| Compound | Space group | Case | Functional | Theoretical VBM–CBM gap [eV] | experimental value |
|---|---|---|---|---|---|
| ZrMo2O8 | - | sheet, uniaxially strained in-plane by +3.2%, normal to a shortest lattice vector, remaining dimensions unchanged | PBE+U | 3.41 | - |
| B3 AlP | - | under biaxial strain of +3% in the (111) plane | DFT-PBEsol | 1.26 | unstrained AlP (adamantine, F-43m): band gap 2.41 eV (300 K) |
| HfO2 | P42/mnm, tetragonal | same cell size and shape as TiO2 | DFT-r2SCAN | 4.87 | unstrained HfO2 (phase not stated): band gap 5.8 eV (approximate) |
| HfZr2N3 | P-3m1, trigonal | under biaxial strain of -1% in the (0001) plane | DFT-PBEsol | 0.00 | - |
| ThSbTe | P4/nmm, tetragonal | under biaxial strain of +1.5% in the (001) plane, other dimensions fixed | DFT-PBEsol | 0.00 | - |
| Pb2HfSnO6 | P4/mmm, tetragonal | under 5 GPa pressure | PBE0@PBE | 4.32 | - |
| ordered In0.5Ga0.5Se | - | sheet | GLLB-SC | 2.66 | - |
| MoSeTe | - | sheet, -0.75% uniaxial strain in its plane, at right angles to a shortest lattice vector | HSE06@PBE | 1.76 | - |
| α-GaPO4 | P3121, trigonal | under biaxial strain of +1.2% in the (0001) plane | DFT (LDA) | 4.67 | unstrained GaPO4 (P3121): band gap 7.1 eV |
| ordered W0.5Mo0.5S1.5Se0.5 | - | sheet | DFT-PBEsol | 1.59 | - |
| Ag3Cu3Sn2 | Pm, monoclinic | under biaxial strain of +3% in the (001) plane, other dimensions fixed | revPBE | 0.00 | - |
| LaLuAl2O6 | P4/mmm, tetragonal | - | HSE06@PBE | 4.94 | - |